First-principles data

## orthorhombic NbMnFe (#74)
HSE06 results
B$_{0}$: 257 GPa

## TaVGa (Imma)
HSE06 results
enthalpy of formation: -0.32 eV atom⁻¹

## orthorhombic Ga$_{5}$N$_{4}$As (#44), on the lattice of Al5N4As
PET-OMat-S (machine-learned potential) results
lowest ω$_{opt}$(Γ) (< 0 if imaginary): 92.20 cm^-1

## monoclinic Sc$_{6}$Sn$_{2}$SiTe$_{3}$ (#12), at 1 GPa
PET-OMAD-S (machine-learned potential) results
lowest ω$_{opt}$(Γ) (< 0 if imaginary): 63.29 cm^-1

## tetragonal Cd$_{4}$GeS$_{5}$ (#139)
PET-MAD-S 1.6 (machine-learned potential) results
B$_{0}$: 77 GPa

## orthorhombic VNi (#65)
HSE06 results
remark: doubtful: it relaxed to a cell whose proportions differ from the given one's by over 8%
lowest ω$_{opt}$(Γ) (< 0 if imaginary): -113.3 cm^-1

## CdSiN2 (I-42d)
r2SCAN results
enthalpy of formation: -0.75 eV atom⁻¹

## monoclinic FeCdSn$_{2}$SbAs$_{3}$ (#8)
r2SCAN results
remark: not the ground state
enthalpy of formation: -0.04 eV atom⁻¹

## tetragonal SrAgSi$_{3}$ (#107)
MACE-MPA-0 (machine-learned potential) results
enthalpy of formation: -0.20 eV atom⁻¹

## tetragonal B$_{2}$AsSb (#115)
PBEsol results
G$_{Hill}$: 101.6 GPa
Young's modulus E in the Hill approximation: 237.8 GPa
C$_{11}$: 266.8 GPa
C$_{12}$: 23.71 GPa
C$_{13}$: 67.44 GPa

## MnP-type NiSi, +3% biaxial strain in the (001) plane
LAK results
volume per atom: 12.6 Å³/atom
expt.: unstrained NiSi (Pnma): volume 12.15 Å³/atom (diffraction)

## tetragonal WRu$_{2}$Pd (#123)
LDA results
density of states N(E) averaged over approximately E$_{F}$ ± 0.2 eV: 0.563 states/eV per atom
Fermi velocity averaged over the Fermi surface: 5.089 10⁵ m/s

## MgZnGa6 (P4/mmm)
r2SCAN results
remark: without LO-TO splitting
top zone-centre optical mode: 236 cm^-1

## tetragonal SrBaSi (#131)
LDA results
remark: without LO-TO splitting
top zone-centre optical mode: 217 cm^-1

## cubic BaFeO$_{3}$ (#221)
PET-OMat-S (machine-learned potential) results
remark: without LO-TO splitting
top zone-centre optical mode: 425 cm^-1

## monoclinic Ge$_{2}$PtS$_{6}$ (#12)
r2SCAN+rVV10 results
calculated band gap: 1.35 eV